Calculated properties

Calculations on the HF2⁻-induced splitting of the Si–N bond of the water-solvated silicon nitride cluster Si(NH2)2F-NHSiH3 (4 further explicit waters, etchant at 1 mol/L, associative path) with ωB97M-V/SMD//B3LYP-D4 (remark: this method missed its lab check) yield a G_rel of the reactant complex (RC) at 25 °C, with the infinitely separated reactants set to zero of 21.8 kJ/mol, a ΔG_TS1 referenced to the separate reactants (Si–F bond making and H transfer, T = 25 °C) of 34.7 kJ/mol, a free energy of intermediate 1 (adduct) at 25 °C with respect to the separated reactants of 6.7 kJ/mol, a ΔG‡(TS2, H transfer) measured from the separated reactants at 25 °C of 11.4 kJ/mol, a relative Gibbs energy of the adduct INT2 (25 °C, separated reactants as zero) of -31.1 kJ/mol and a G_rel of the 3rd TS (Si-F bond-forming step, T = 25 °C, zero at separated reactants) of 12.1 kJ/mol.

With scalar-relativistic Hartree-Fock, we obtain for a single gas-phase pair of neutral Kr atoms (lowest electronic state found, head-on collision, by centre-of-mass energy) (remark: the same calculation in r2SCAN missed its lab check on noble gases' repulsion below 80 eV) a minimum interatomic separation R_min in a collision at 1 eV of 2.757 angstrom, a minimum interatomic separation R_min in a collision at 3 eV of 2.398 angstrom, a minimum interatomic separation R_min in a collision at 10 eV of 1.989 angstrom, a minimum interatomic separation R_min in a collision at 30 eV of 1.589 angstrom, a minimum interatomic separation R_min in a collision at 100 eV of 1.181 angstrom and a minimum interatomic separation R_min in a collision at 300 eV of 0.878 angstrom.

Calculations on the jump of one solute Cr atom into a neighboring Cu vacancy in Cu in Fm-3m (2.53 Å jump with fractional vector 0, 0.5, 0.5) with RPBE (remark: not checked against measurements) yield an energy barrier Eb of 0.56 eV.

Calculations on gaseous HCO (name: formyl radical) with ωB97X-D3(BJ) yield a harmonic vibrational frequency of mode 1 of 3 (ascending order) of 1112 1/cm, a harmonic vibrational frequency of mode 2 of 3 (ascending order) of 1970 1/cm and a harmonic vibrational frequency of mode 3 of 3 (ascending order) of 2712 1/cm.

With PBE0-D3(BJ)//ωB97X-D3(BJ), we obtain for the post-abstraction complex for GaF3 + H → GaF2 + HF (gas phase) (doublet) (remark: not checked against measurements) a relative enthalpy at 298 K (vs. separated reactants) of -93.2 kJ/mol.

Calculations on a Zn interstitial in gallium monoarsenide with r²SCAN with HSE06 band edges (remark: a lower state may be missing; spin-orbit coupling matters here, and is left out) yield an E(+1/+2) - E_VBM of 0.84 eV, an E_CBM - E(+1/+2) of 0.51 eV, an E(0/+1) - E_VBM of 1.10 eV and an E_CBM - E(0/+1) of 0.26 eV.

With rev-vdW-DF2, we obtain for the reaction CH3N(CH)CH2CH2N(CH3)CH3* → CH3N(CH)CH2CH2N(CH2)CH3* + H* on Al/Co-terminated CoAl(110) (remark: this method missed its lab check) a forward activation barrier from the adsorbed reactant of 0.91 eV.

Calculations on the band of the N-H stretch of hydrogen-bonded NH2 bonded to two Si (the lower in wavenumber of 2 such; one mode per cell) at the reacting site before the step N-MoF5* + N2H4 → N-MoF4(NHNH2)* + HF (earlier: MoF6 binds at N-H and loses F as HF; one surface proton had also moved) on NH2/NH-terminated β-Si3N4(0001) (6.0 NH2 nm⁻², 6.0 NH nm⁻²) (1.5 nm² cell) with DFT-PBEsol yield an average length of the stretching bonds of 1.078 angstrom.

With DD-r²SCAN, we obtain for interstitial H in Cu2O in Pn-3m (in its lowest form at each charge) (remark: the supercell may bias an open shell's anisotropy; not checked against measurements) a biaxial strain coefficient of the defect formation energy ((001) plane, tensile positive), lowest value over all orientations, charge state 0 of -21 meV/%, a (dE_f/dε_∥)_max over orientations, (001) biaxial strain, tension positive, q = 0 of 29 meV/%, a rate of change of the formation energy with uniaxial-stress tensile strain along [110], q = 0, lowest value over orientations of -6 meV/% and a maximum ∂E_form/∂ε over orientations, uniaxial tension along [110] with lateral relaxation, charge state 0 of 8 meV/%.

With DFT-HSE06, we obtain for O_i near the amorphous SiO2/amorphous InGaZnO4 interface, model 2 (1.1 Å into the amorphous InGaZnO4 from interface 2, bonded to 2 In + 1 Zn at charge +2, bonded to 2 In + 1 Zn at charge -2) (remark: one site in one model; the defect moves or rebonds away from this site; this method missed its lab check) a Fermi contact coupling of 17O at the atom carrying the most spin, charge state +2 of -27.8 MHz.

With HSE06-D3(BJ)//r²SCAN+rVV10, we obtain for the etch step (*Ge)2(*GeH)GeH + HCl(g) → (*Ge)2(*GeH)GeCl + H2(g) (HCl replacing H) on H/Ge(100)-(2×1) with H-Ge-Ge-H dimers (1.28 nm² cell) (remark: its k-points omit Γ, so the gap may be too wide) a calculated thin-slab energy gap before the reaction step, taking surface states into account of 1.74 eV, a highest occupied orbital energy of the initial slab on the absolute vacuum scale of -5.10 eV, a position of the slab's lowest empty level prior to reaction, with the vacuum level set to zero of -3.36 eV, a calculated band gap of the thin slab at the transition state, including surface states of 1.74 eV, a calculated electronic band gap of the thin slab model at the end of the step, including surface states, with any evolved gas removed of 1.75 eV and a highest occupied energy level of the slab relative to vacuum after the reaction step and removal of any gaseous product of -5.42 eV.

With DFT-r2SCAN, we obtain for N replacing O paired with C replacing Si in alpha-quartz silicon(IV) oxide (charge 0, C1 symmetry, local vibrational mode: the 3rd highest of 4, in a phonon gap) (remark: may lie within the host's longitudinal optical band) a KE(defect C)/KE(mode) of 0.25, a KE(O)/KE(mode) for O at 1.40 Å from defect C (maximum over 3 such atoms) of 0.24, a fraction of the mode's kinetic energy on a nearby Si atom of 0.18, a KE(defect N)/KE(mode) of 0.10, a fractional contribution to the mode's kinetic energy from the 2nd largest contributor of 3 oxygen atoms 1.40 Å from the defect's carbon of 0.06 and a kinetic energy distribution (KED) fraction for the 3rd most contributing of 3 O atoms located 1.40 Å from the defect C of 0.05.

Calculations on Si(110), with one H on each top Si atom, after replacing 2.4 H per nm² by Cl (1.25 nm² cell) with HSE06//r²SCAN+rVV10 (remark: r2SCAN+rVV10 missed its lab check on level shifts) yield a vacuum-level shift ΔE_vac from the unmodified surface, with the slab-interior potential as reference of 0.50 eV.

Calculations on scandium trichloride in R-3, No. 148 with rev-vdW-DF2 (remark: has imaginary modes) yield a volume per atom of 25.9 Å³/atom. Experiment gives it a volume of 26.11 Å³/atom (293 K, diffraction).

Calculations on decomposition of adsorbed RhCl(PF3) to adsorbed RhCl and adsorbed PF3 on Rh(111) with 4.0 preadsorbed I atoms per nm² (1.01 nm² cell) with rev-vdW-DF2 (remark: this method missed its lab check on clean surfaces' barriers; the barrier may be too high, as the path starts above the reactants' lowest state) yield a forward activation barrier from the adsorbed reactant of 1.11 eV, an Ea of the reverse step, with the products adsorbed apart as the reference of 1.28 eV and a change in transition-state energy from the clean surface, with both energies relative to the gas of 0.95 eV.

Calculations on the aqueous cleavage of the Ge-S bond of Ge(OH)3-SGeH3 (a cluster model of sulfur-passivated germanium) by H3PO4 (3 further explicit waters, etchant at 1 mol/L, associative path) with r²SCAN-D4/SMD//B3LYP-D4 (remark: this method missed its lab check; the change with temperature is unreliable) yield a log10 of the pseudo-first-order Eyring rate constant per bond in s⁻¹ at 80 °C and 1 mol/L etchant of 0.6 and a log10 of the pseudo-first-order Eyring rate constant per bond in s⁻¹ at 160 °C and 1 mol/L etchant of 0.8.

Calculations on the reaction Si-N + NH3 → Si-NH2 + H-N of one molecule with one Si-N bond in hydrogenated amorphous silicon nitride (SiN:H) with 20% H (modelled as Si44N62H26) (at one 1.79 Å bond picked for a low transition state and for a low product, with the attacked Si bonded to 1 H and 3 N, and the leaving N to 1 H and 2 Si at angles of 109° and 136° to the bond, at the transition state) with r²SCAN+rVV10 (remark: the glass is a bond-switching model) yield an imaginary-mode wavenumber with the rest of the host held rigid of 1189 1/cm, a distance between the attacked Si and the leaving N of 2.09 angstrom, a distance between the attacked Si and the N of the molecule of 1.88 angstrom, a distance between the attacking molecule's nitrogen and the transferring hydrogen of 1.23 angstrom and a distance between the leaving-group nitrogen and the transferring hydrogen of 1.38 angstrom.

Calculations on RuB2-type osmium diboride (r2SCAN structure, axes a < c < b) with DFT-HSE06 yield an areal ballistic conductance for transport normal to the (001) plane of 0.370 ×10¹⁵ S/m², an areal ballistic conductance for transport normal to the (100) plane of 0.353 ×10¹⁵ S/m², an areal ballistic conductance for transport normal to the (010) plane of 0.520 ×10¹⁵ S/m², an areal ballistic conductance for transport normal to the (110) plane of 0.386 ×10¹⁵ S/m², an areal ballistic conductance for transport normal to the (101) plane of 0.374 ×10¹⁵ S/m² and an areal ballistic conductance for transport normal to the (011) plane of 0.449 ×10¹⁵ S/m².

Calculations on gaseous RuCp(allyl)⁺ (cation of: (allyl)(cyclopentadienyl)ruthenium) with ωB97M-V//ωB97X-D3(BJ) yield a lowest-energy spin multiplicity of 2.

Calculations on wurtzite Al0.67Sc0.33N with 2.08% Ti on the cation sublattice and 2.08% C on the anion sublattice (stress-free, one quasi-random Al31Sc16TiCN47 cell, single domain) with r²SCAN+rVV10 yield a frozen-ion piezoelectric stress coefficient e33 of -0.50 C/m², an ionic contribution to the piezoelectric coefficient e33 of 3.13 C/m² and a clamped-ion elastic constant C33 of 358 GPa.

With r²SCAN+rVV10, we obtain for the reaction Si-Si + HF → Si-F + H-Si of one molecule with one Si-Si bond in amorphous SiO_x network with stoichiometry x = 1.75 (represented by Si40O70) (at one 2.32 Å bond picked as typical, with the attacked Si bonded to 3 O and 1 Si, and the leaving Si to 2 O and 2 Si at angles of 106°, 106° and 117° to the bond, at the transition state) (remark: the glass is a bond-switching model; other bonds change too) an imaginary-mode wavenumber with the rest of the host held rigid of 893 1/cm, a separation between the attacked Si and the departing Si of 2.66 angstrom, a distance between the attacked Si and the F of the molecule of 2.10 angstrom, a distance between the attacking molecule's fluorine and the transferring hydrogen of 1.28 angstrom and a distance between the leaving-group silicon and the transferring hydrogen of 1.72 angstrom.

Calculations on the reaction Ru(CH2CHCHCH2)(PhEt)(g) + 13/2 HCHO(g) → Ru(s) + 6 C2H2(g) + 13/2 CO(g) + 17/2 H2(g) (PhEt: ethylbenzene) with ωB97M(2) with measured sublimation enthalpies (remark: the same calculation in ωB97M-V missed its lab check) yield a ΔH_rxn(298 K) of 12.97 eV.

Calculations on a Ga atom (bonded to 4 O at 1.83 to 1.84 Å) in amorphous In-Ga-Zn oxide (In:Ga:Zn = 1:3:2) (defect-free, quenched sample 2) with r²SCAN with semicore states (remark: such values missed their lab check; a learned potential made the glass) yield a C_Q(⁷¹Ga) of 13.8 MHz.

With r²SCAN+rVV10, we obtain for trimethyl(pyrrolidino)silane adsorbed on bare monoclinic WO3(001) (coverage 0.92 per nm², intact) (remark: not checked against measurements; the gap nearly closes, so it's sensitive to the cell and method; at best metastable, as a reacted form is lower in r2SCAN+rVV10) an adsorption energy (negative if bound) of -1.24 eV.